DFT results

optPBE-vdW run on CmCo₂ [Fd3̄m] (remark: not the ground state) finished: volume = 15 Å³/atom
DFT (r2SCAN) run on Cd₄BeTe₅ [R3m], uniaxially strained by +2% along [0001] finished: volume = 33 Å³/atom
DFT-PBEsol run on Co2C [Pnnm], -0.75% biaxial strain in the (001) plane finished: volume = 9 Å³/atom [lab value: unstrained Co2C (Pnnm): volume = 9.38 Å³/atom (diffraction)]
rigid-ion Morse (force field) run on SrCu₂O₂ [I4₁/amd], (001) plane strained biaxially by +1% (remark: doubtful: it relaxed to a cell whose proportions differ from the given one's by over 8%) finished: volume = 14 Å³/atom